Calculated properties

With r2SCAN+rVV10, we obtain for SrSn$_{2}$Sb$_{2}$ (space group No. 164) a cell volume per atom of 34.2 Å³/atom.
With r2SCAN meta-GGA, we obtain for MgRhIn(105) (space group No. 107) an E$_{surf}$ of 0.99 J/m².
Calculations on InSe (space group Pnnm) with r2SCAN+rVV10 yield a net magnetization of 0.00 μB/atom.
Calculations on ScZn$_{2}$ (space group No. 194) with DFT (PBEsol) yield a shear modulus G of 56 GPa and a tensile modulus of 139 GPa.
Calculations on CaCdO2 (space group R-3m) (temperature: 600, bands: hse06, doping: 21) with r2SCAN's bands fitted to HSE06's (with spin-orbit coupling) yield a HSE06+SOC band gap of the bands used (negative for band overlap) of 3.35 eV.
With r2SCAN+rVV10, we obtain for CsSnBi (space group No. 156) a theoretical density of 6.00 g/cm³, an energy above the convex hull of competing phases of 13 meV/atom and a cohesion energy of 2.62 eV/atom.
With r2SCAN+rVV10, we obtain for ordered In$_{0.5}$Al$_{0.5}$N (space group No. 33) a mean linear thermal expansion coefficient at room temperature within the full quasi-harmonic approximation (r2SCAN) of 3.6 10⁻⁶/K, a dispersion-corrected r²SCAN fraction of the positive part of CTE(300 K) compensated by modes with γ$_{i}$ < 0 of 0.00 % and a thermoelastic damping (TED) relaxation strength Δ (300 K, r2SCAN with dispersion) of 2.56 parts per thousand.
Calculations on Ti$_{2}$InB$_{2}$ (space group No. 187) with phonons alone in r2SCAN, at 300 K yield a mean free path of conduction electrons at room temperature with the r2SCAN meta-GGA of 15.1 nm.
With r2SCAN meta-GGA, we obtain for Ti$_{4}$B$_{2}$C$_{2}$O (space group No. 187) a ħω_p (r²SCAN) of 2.87 eV, an electrical resistivity of a square nanowire 8 nm wide at room temperature (r2SCAN) of 41.5 uOhm cm, a Ziman resistivity ρ$_{e}$-ph at T = 77 K of 1.11 uOhm cm, a Drude momentum relaxation time at room temperature calculated with r²SCAN of 23.7 fs, a r2SCAN phonon-limited TCR at room temperature of 0.484 % per K and a ρ$_{max}$/ρ$_{min}$ over crystal directions in r2SCAN of 2.24.
With r2SCAN meta-GGA, we obtain for In$_{2}$Ga$_{3}$O$_{7}$ (space group No. 166) an enthalpy of formation of -1.85 eV/atom.
With r2SCAN's bands fitted to HSE06's (with spin-orbit coupling), we obtain for ZnSnAsP (space group No. 24) a band-gap energy of the bands employed, from HSE06 with spin-orbit coupling (SOC) of 1.13 eV.
With r2SCAN+rVV10, we obtain for NaYSnTe$_{3}$ (space group No. 12) a net magnetization of 0.00 μB/atom.
With Boltzmann equation in PET-MAD, on a structure that the potential relaxed and DFT didn't, we obtain for Tl$_{2}$Pb$_{2}$In$_{10}$SnTe$_{19}$ (space group No. 5) (temperature: 300) an average phonon thermal conductivity at room temperature from Boltzmann transport with an ML potential of 0.24 W/m·K, a lattice thermal conductivity (LTC) along the highest-LTC direction, MLFF-based BTE, 300 K of 0.27 W/m·K, a lattice contribution to the thermal conductivity at room temperature, minimized over direction (Boltzmann equation, ML interatomic potential) of 0.22 W/m·K, a max/min LTC anisotropy at room temperature (MLIP-BTE) of 1.22, a Tr(κ$_{L}$)/3 of the isotope-pure crystal at room temperature from the phonon Boltzmann equation with an ML interatomic potential of 0.25 W/m·K and an average fractional linewidth Γ/ω at room temperature from the phonon BTE with an ML potential of 2.80 %.
Calculations on Li$_{2}$MgGa (space group No. 129) with r2SCAN meta-GGA yield a theoretical density of 2.65 g/cm³, an energy above the convex hull of competing phases of -16 meV/atom, a cohesion energy of 2.19 eV/atom and a DOS at E$_{F}$ of 0.29 per eV per atom.
With DD-r2SCANH with spin-orbit coupling, we obtain for CaTi$_{2}$SnO$_{6}$ (space group No. 146) a calculated bandgap energy of 2.71 eV.
With r2SCAN meta-GGA, we obtain for MgCd$_{2}$V$_{2}$O$_{8}$ (space group No. 14) a net magnetization of 0.00 μB/atom.
Calculations on Ca2Mg2Cu6Zn9 (space group R-3m) (spin-orbit: if heavy) with r2SCAN meta-GGA yield an electrical resistivity of a square nanowire 8 nm wide at room temperature (r2SCAN, with any SOC correction) of 26.9 uOhm cm.
Calculations on cadmium telluride (CdTe) (space group No. 181) with derived from AMSET without the carriers' screening of phonons (r2SCAN's bands fitted to HSE06's, with spin-orbit coupling), and from the phonons' Boltzmann equation (r2SCAN+rVV10) yield a ZT_max (p-type, T = 600 K, κ$_{ph}$ scaled from 300 K) of 0.69.
Calculations on KZnAlS$_{3}$ (space group No. 9) with r2SCAN meta-GGA yield a calculated bandgap energy of 3.50 eV.
With the Boltzmann equation for a metal (on r2SCAN's electron-phonon coupling, with PBEsol's spin-orbit correction), we obtain for ordered Hf$_{0.5}$Ti$_{0.5}$C (space group No. 166) an electronic mean free path ℓ at room temperature from r²SCAN, with any spin–orbit coupling correction included of 20.7 nm, a resistivity due to electron-phonon scattering at room temperature of 14.86 uOhm cm, an electrical resistivity of a square nanowire 8 nm wide at room temperature (r2SCAN, with any SOC correction) of 49.4 uOhm cm, a Drude relaxation time at room temperature (r2SCAN, with any spin-orbit correction) of 25.1 fs, a r2SCAN electrical resistivity anisotropy ratio (max/min, including any SOC correction) of 1.07 and a minimum over directions of the phonon-limited resistivity ρ at room temperature (r2SCAN, with SOC correction if any) of 14.24 uOhm cm.
With r2SCAN meta-GGA, we obtain for Fe$_{8}$Co$_{7}$Ni(210) (space group No. 221) an E$_{surf}$ of 2.79 J/m².
With r2SCAN+U, we obtain for Fe$_{3}$O$_{2}$F$_{4}$ (space group No. 136) a site magnetic moment (max.) of 3.93 Bohr magnetons, a magnetization of 0.00 T and an energy advantage of parallel spin alignment over the best alternative arrangement of -133 meV per magnetic atom.
Calculations on SrPtH$_{3}$ (space group No. 15) with r2SCAN+rVV10 yield a B$_{0}$ of 53 GPa.
Calculations on Ba3AlO4F (space group I4/mcm) with HSE06 hybrid DFT yield a calculated bandgap energy of 5.47 eV.
With r2SCAN meta-GGA, we obtain for WRe$_{2}$O$_{6}$ (space group No. 136) a net magnetization of 0.00 μB/atom.
Calculations on Ag$_{3}$SeS$_{2}$ (space group No. 119) with r2SCAN meta-GGA yield an enthalpy of formation of 0.11 eV/atom.
Calculations on MnO (space group I-4m2) with r2SCAN meta-GGA yield an enthalpy of formation of -1.91 eV/atom. When MnO (manganosite, Fm-3m) is measured, the formation enthalpy is -385.22 kJ/mol (298 K, calorimetry).
Calculations on Be2SnGeP4 (space group P2221) with Boltzmann equation in r2SCAN yield a coherence fraction κ$_{C}$/(κ$_{P}$ + κ$_{C}$) at room temperature from r2SCAN BTE calculations of 0.47 %, a r2SCAN Boltzmann-transport lattice thermal conductivity anisotropy (highest/lowest direction) at room temperature of 1.18, a worst-direction phonon thermal conductivity k$_{ph}$ at room temperature (Boltzmann transport, r2SCAN) of 31.85 W/m·K, an average phonon linewidth-to-frequency ratio at room temperature from the Boltzmann transport equation with r2SCAN of 0.25 % and an avg. lattice thermal conductivity (LTC) at room temperature with the r2SCAN meta-GGA of 35.4 W/m·K.
With HSE06 hybrid DFT, we obtain for Ruddlesden-Popper Sr2TiO4 (space group I4/mmm) a calculated lowest direct bandgap of 3.71 eV and a calculated SOC-corrected band gap of 3.52 eV. Measurements on it find an optical gap of 3.46 eV (from a Tauc plot for an indirect gap, at an unstated temperature, by diffuse reflectance, on a powder).
With Meep, on r2SCAN+U with the gap of HSE06, we obtain for FeIr$_{3}$O$_{6}$ (space group No. 146) an extinction ratio of the wire grid at 365 nm of 24.0 dB and a TM transmittance of the wire-grid polarizer at 365 nm of 68 %.
Calculations on Mg6Ga2N (space group P4/mmm) with r2SCAN meta-GGA yield a net magnetization of 0.00 μB/atom.
Calculations on Pt$_{3}$Cu$_{2}$In$_{3}$(110) (space group No. 63) with r2SCAN meta-GGA yield an E$_{surf}$ of 1.21 J/m².